With PET-MAD-S 1.6+D3(BJ) (machine-learned potential), we obtain for a (010)-oriented surface of fergusonite lanthanum niobate [C2/c] (11.4-Å-thick slab) a surface energy γ of 1.2 J m⁻².
With DFT (PBE), we obtain for the (110) surface of thortveitite (Sc2Si2O7) [C2/m] (15.2 Å film) an ionisation energy of 7.2 eV.
Calculations on RbCeOSe [Pmm2] (under +1.2% of biaxial strain in the (001) plane (on the ordered crystal's own axes)) with DFT (PBEsol) (remark: doubtful) yield an electronic density of states near the Fermi level (within about 0.4 eV) of 1.150 states/eV per atom and a spin polarisation in the vicinity of the Fermi level of 90.53 %.
With HSE06+D4, we obtain for neutral Zn_{Mg} (site 1 of 2) in ordered Mg0.6Zn0.4O [R-3m] (40-site supercell) a theoretical largest energy gap near the Fermi level of 4.053 eV and a theoretical energy separation between the highest filled and lowest empty states of 4.053 eV.
Calculations on CaPbTi2O6 [Pmm2] with LDA+U yield a theoretical electronic band gap of 2.8 eV.
With PBE0, we obtain for CuTaO3 [Cmcm] a theoretical largest energy gap near the Fermi level of 3.796 eV and a theoretical energy separation between the highest filled and lowest empty states of 3.796 eV. Measurements on CuTaO3 (R-3c) find a band gap of 2.23 eV (powder, diffuse reflectance).
With hybrid DFT (HSE06), we obtain for GeSb2Se4 [R3m] a theoretical electronic band gap of 0.4 eV.
With AM05, we obtain for TaN (tantalum nitride) [P-62m] an electronic density of states near the Fermi level (within about 0.2 eV) of 0.096 states/eV per atom.
Calculations on SrZn2Si2 [Imm2] with DFT (PBE) yield an average volume per atom of 20 Å3/atom.
Calculations on the (110) surface of InBi [F-43m] (14.2 Å film) with DFT (PBEsol) (remark: doubtful) yield an electronic density of states near the Fermi level (within about 0.2 eV) of 0.042 states/eV per atom.
Calculations on neutral V_{N} (site 6 of 8) in Ge2SiN4 [Pm] (pure-element reservoirs, 28-atom supercell) with DFT (PBEsol) yield a defect formation energy of 2.6 eV.
Calculations on a nanosheet of MoS2 (molybdenum disulphide) with AM05 yield a conduction band minimum below the vacuum level of 4.2 eV.
With DFT (PBEsol), we obtain for ZrWC [P3m1] an electronic density of states near the Fermi level (within about 0.4 eV) of 0.569 states/eV per atom.
With MACE-MPA-0 (machine-learned potential), we obtain for Ru2Ni [P-3m1] an elastic tensor component C44 of 100.9 GPa, a Poisson's ratio (Voigt–Reuss–Hill average) of 0.272, a longitudinal sound speed in the polycrystalline material of 6.212 km/s, a transverse acoustic velocity v_T in polycrystalline form of 3.479 km/s and a Debye temperature derived from elastic moduli of 488.3 K.
With PW91, we obtain for Sn_{Ga} (site 2 of 2) in ScGa2AlO6 [R3] (1/8 substitution) (remark: doubtful: it includes the strain energy of another functional's geometry) a substitution energy E_sub of 2.8 eV.
Calculations on IrCoGeSi [P2_1] with DFT (PBEsol) yield an electronic density of states near the Fermi level (within about 0.2 eV) of 0.306 states/eV per atom.
With DFT (r2SCAN), we obtain for a (110)-oriented surface of TiSnSe4 [Imma] (10.4-Å-thick slab) a conduction band minimum below the vacuum level of 5.3 eV.
With DFT (r2SCAN), we obtain for P_{N} in Ti2CN [R-3m] (1/7 substitution) an electronic density of states near the Fermi level (within about 0.4 eV) of 0.318 states/eV per atom.
With DFT (PBEsol), we obtain for Sr6MgCdIr2O12 [R32] (remark: doubtful) an electronic density of states near the Fermi level (within about 0.4 eV) of 0.346 states/eV per atom and a spin polarisation in the vicinity of the Fermi level of -44.30 %.
With r2SCAN+D4+SOC, we obtain for a nanosheet of PbFCl-type SrFI (1-layer-thick film) a conduction band minimum below the vacuum level of 1.9 eV.
Calculations on a (100)-oriented surface of LaSi2NbO8 [I-4m2] (6.9-Å-thick slab) with WC (remark: doubtful: it includes the strain energy of another functional's geometry) yield a surface energy γ of 0.6 J m⁻².
Calculations on a (010)-oriented surface of AlBN2 [Cm] (6.8-Å-thick slab) with DFT (LDA) (remark: doubtful: it includes the strain energy of another functional's geometry) yield a surface energy γ of 2.0 J m⁻².
Calculations on a (100)-oriented surface of YNiSi3 [Cmmm] (7.8-Å-thick slab) with PET-OMat-S (machine-learned potential) yield a surface energy γ of 1.5 J m⁻².
Calculations on CoNiO3 [R3c] with SevenNet-l3i5 (machine-learned potential) yield a transverse acoustic velocity v_T in polycrystalline form of 2.521 km/s and a Debye temperature derived from elastic moduli of 405.5 K.
With DFT (r2SCAN), we obtain for a (111)-oriented surface of K2S (potassium sulphide) [Fm-3m] (4.2-Å-thick slab) a surface energy γ of 0.2 J m⁻².
With PET-OMat-S (machine-learned potential), we obtain for TiBe [Imma] a ΔE_mix vs. P63/mmc Be and P63/mmc Ti of -104.8 meV per atom.
With MACE-MPA-0+D3(BJ) (machine-learned potential), we obtain for Cl_{O} (4-fold site) in m-zirconium dioxide (1/16 substitution) a substitution energy E_sub of 3.4 eV.
Calculations on ordered H2Mg0.5Cd0.5O2 [C2/m] with HSE06@PBE yield a theoretical minimum direct energy gap of 4.746 eV.
Calculations on BiSb3S3Te3 [Cm] with PBE+D3(BJ) yield an average volume per atom of 28 Å3/atom.
Calculations on the (11-20) surface of AlGa2As3 [P3m1] (8.0 Å film) with PET-OMat-S (machine-learned potential) yield a surface energy γ of 0.6 J m⁻².
With rev-vdW-DF2, we obtain for neutral Vac_{Mo} (site 2 of 2) in Mo2VReS8 [Pmm2] (24-site supercell) an average outward relaxation of the first-neighbor shell around the defect of 0.016 Å and a greatest distance moved by any host atom of 0.131 Å.
With PET-OMat-S (machine-learned potential), we obtain for Si3GeCSn [Cm] an average volume per atom of 19 Å3/atom.